Computed values

Cd2HgSe3 (Cc), -0.75% biaxial strain in the (001) plane
functional: PBEsol
frequency of the lowest Γ-point optical mode (negative values denote imaginary frequencies): 24.77 cm^-1

Cu2CaSiSe4 (No. 121)
functional: optB88-vdW
formation energy: -0.70 eV/atom

Mg6HgS6Se (R3m)
functional: LDA
orientationally averaged effective hole mass (harmonic average): 0.416 m₀

MgRu2Ge2 (No. 139)
functional: LAK
volume: 17.6 Å3/atom

CsGaAsH (No. 156)
functional: MS1
volume: 25.2 Å3/atom

Mg2As2S4BrCl (No. 8)
functional: r2SCAN
orientationally averaged effective hole mass (harmonic average): 2.119 m₀

RbCd2BO3Cl2 (No. 155)
functional: r2SCAN+D4
mean clamped-ion dielectric constant: 2.416
mean long-wavelength refractive index: 1.554
birefringence n∥ − n⊥ relative to the optic axis: -0.003

Ti2Rh2AsP (No. 115)
functional: optB86b-vdW
remark: without LO-TO splitting
highest-frequency Γ mode without LO–TO splitting: 320 cm^-1

TaNbW2Mo8 (No. 2)
functional: r2SCAN
volume: 16.0 Å3/atom

KAlS2 (I-42d)
functional: rev-vdW-DF2
elastic tensor component C33: 30.90 GPa
elastic tensor component C44: 18.96 GPa
Poisson's ratio (Voigt–Reuss–Hill average): 0.333
aggregate compressional wave velocity VP: 4.885 km/s
transverse wave speed cT in a polycrystalline solid: 2.446 km/s
Debye temperature derived from elastic moduli: 280.3 K

Sr4BaS5 (No. 139)
functional: r2SCAN
volume: 28.8 Å3/atom

V2CrFe (No. 225)
functional: HSE06
calculated energy band gap: 0.00 eV

Sc4InB2S (No. 187)
functional: PBEsol
formation energy: -0.66 eV/atom

Si2GeSn (No. 156)
functional: OFR2
volume: 23.8 Å3/atom

CdSO4 (No. 63), using the CaSO4 cell parameters
functional: MN15
calculated energy band gap: 7.13 eV

GaAl3N4 (No. 115), (100) biaxial strain, ε∥ = +2%, ε⊥ = 0
functional: PBEsol
strain-induced change in total energy: 12.41 meV/atom
direction-averaged in-plane stress σip (positive for tension): 9.101 GPa

TaNiCoCu3 (No. 160)
functional: MACE-MPA-0 (machine-learned potential)
transverse wave speed cT in a polycrystalline solid: 2.689 km/s
Debye temperature derived from elastic moduli: 387.6 K

KHBr2 (No. 166), using the KHCl2 cell parameters
functional: PBEsol
frequency of the lowest Γ-point optical mode (negative values denote imaginary frequencies): 75.91 cm^-1
mean clamped-ion dielectric constant: 2.636
mean long-wavelength refractive index: 1.623
birefringence n∥ − n⊥ relative to the optic axis: 0.281

Cd2Sn2AsBiSb2 (No. 5)
functional: r2SCAN+SOC
remark: doubtful: it includes the strain energy of another functional's geometry
formation energy: -0.07 eV/atom

gamma-TiAl (P4/mmm), -1% uniaxial strain along [001]
functional: HSE06
density of states within about 0.2 eV of the Fermi energy: 0.556 states/eV per atom
mean carrier speed at the Fermi energy: 5.431 10⁵ m/s
strain-induced change in total energy: 0.952 meV/atom
uniaxial tensile stress (negative in compression): -1.670 GPa

Be5Zn (No. 216)
functional: MACE-MPA-0 (machine-learned potential)
GH: 115.1 GPa
isotropic Young's modulus in the Voigt–Reuss–Hill (VRH) scheme: 261.3 GPa
elastic tensor component C11: 270.0 GPa
elastic tensor component C12: 43.80 GPa
elastic tensor component C44: 116.5 GPa
Poisson's ratio (Voigt–Reuss–Hill average): 0.135

MgZrCo (No. 63)
functional: r2SCAN
unit cell dimension a: 3.164 Å
cell parameter along the b axis: 17.38 Å
c lattice constant: 4.012 Å
mass per unit volume: 5.253 g/cc
mean nearest-neighbour distance: 2.600 Å
shortest Mg nearest-neighbour distance: 2.601 Å

SrGeN2O8 (No. 12)
functional: AM05
remark: doubtful
orientationally averaged effective hole mass (harmonic average): 2.152 m₀

Ca2SSe (R-3m), +1.5% biaxial strain in the (0001) plane
functional: PBEsol
strain-induced change in total energy: 3.251 meV/atom
direction-averaged in-plane stress σip (positive for tension): 1.515 GPa

MgCdSe2 (P-4m2)
functional: PBEsol
calculated energy band gap: 1.33 eV

Ta2V2CN3 (No. 6)
functional: PBEsol
frequency of the lowest Γ-point optical mode (negative values denote imaginary frequencies): 163.0 cm^-1
electron-phonon mass enhancement parameter λ: 0.306
300 K electron mean free path: 5.021 nm

YInSbAsO8 (No. 119)
functional: r2SCAN
orientationally averaged effective hole mass (harmonic average): 1.893 m₀

InScCu2O2Te2 (No. 99), at 15 gigapascals
functional: HSE06
calculated energy band gap: 0.00 eV

In2GaAlSb4 (No. 38)
functional: HISS
volume: 31.4 Å3/atom

Ti2WMoC4 (No. 10)
functional: PET-MAD-S 1.6 (machine-learned potential)
compression modulus: 262 GPa

α′-Ag3In (Pm-3m)
functional: r2SCAN-L
volume: 18.9 Å3/atom
experiment: volume 17.79 Å³/atom (diffraction)

Ba2LuNbO6 (No. 225)
functional: HSE06
remark: without LO-TO splitting
highest-frequency Γ mode without LO–TO splitting: 822 cm^-1